Simulation summary

Within DFT (r2SCAN), Cu5Zr12N18 (space group P-62m) is found to have a shear modulus of 44 GPa and an elastic modulus of 123 GPa.
Ti4KAsO2Te2 (space group P4/mmm) was studied in DFT (r2SCAN), where its shear modulus equals 38 GPa and its elastic modulus equals 96 GPa.
Cs2CdSnO4 (space group I-4) was studied in DFT (r2SCAN), where its shear modulus equals 15.2 GPa and its elastic modulus equals 41.2 GPa.
Within DFT (r2SCAN), GdHf16Ta(CN2)9N18 (space group P3m1) is found to have a shear modulus of 30 GPa and an elastic modulus of 85 GPa.
FeSn22SbO48 (space group Cmm2) was studied in DFT (r2SCAN), where its shear modulus equals 98 GPa and its elastic modulus equals 254 GPa.
Within DFT (r2SCAN), HfLa4N5 (space group R-3m) is found to have a shear modulus of 80 GPa and an elastic modulus of 204 GPa.
Within r2SCAN+rVV10, LaGaSb2 (space group Cmcm) is found to have a shear modulus of 34 GPa and an elastic modulus of 85 GPa.
Within DFT (r2SCAN), HfZnN2 (space group P3m1) is found to have a shear modulus of 94 GPa and an elastic modulus of 243 GPa.
Within DFT (r2SCAN), MoMn7As4 (space group P4mm) is found to have a shear modulus of 48 GPa and an elastic modulus of 121 GPa.
Within DFT (r2SCAN), niobium pentoxide (space group Pmmn) is found to have a shear modulus of 56 GPa and an elastic modulus of 150 GPa. Measurements on Nb2O5 (P2/m) find a shear modulus of 58.5 GPa (polycrystal, 295 K, sonic resonance). Measurements on Nb2O5 (phase not stated) find a Young's modulus of 180 GPa (298 K).
AuMoTa (space group C2/m) was studied in DFT (r2SCAN), where its shear modulus equals 48 GPa and its elastic modulus equals 134 GPa.
RuNbB2 (space group Pnma) was studied in DFT (r2SCAN), where its shear modulus equals 114 GPa and its elastic modulus equals 300 GPa.